MoF3 [R-3c, no. 167] / GGA-PBEsol (remark: not the ground state) / volume: 13.9 Å³ per atom [observed: volume = 14.10 Å³/atom (diffraction)]
Ca4AsSbO [I4mm] / PBEsol+D3 / theoretical smallest direct gap: 1.282 eV
ZrCu2SiGe [Cmcm] / r²SCAN / density of states within about 0.4 eV of the Fermi level: 0.265 states/eV per atom / highest zone-centre vibration of the computed cell: 443.6 cm⁻¹ / energy of mixing from ZrCu2Si2 and ZrCu2Ge2 in the I4/mmm structure: 4.849 meV/atom
YLaSi2 [Amm2, no. 38] / BLYP / density of states within about 0.2 eV of the Fermi level: 0.788 states/eV per atom / mean Fermi velocity: 2.845 10⁵ m/s
PtAgCu2 [I4/mmm, no. 139] / EAM (force field) (remark: without LO-TO splitting) / top optical phonon: 238 cm⁻¹
Rb2CP2 [C2/m, no. 12] / HSE / theoretical band gap: 2.26 eV
MgIrPtZn [F-43m] / HSE / density of states within about 0.2 eV of the Fermi level: 0.222 states/eV per atom / mean Fermi velocity: 11.21 10⁵ m/s
BeHg2Zn2Se5 [I-4m2], +1.2% uniaxial strain along [100] / PET-OMAD-S+D3(BJ) (machine-learned potential) / volume: 22.8 Å³ per atom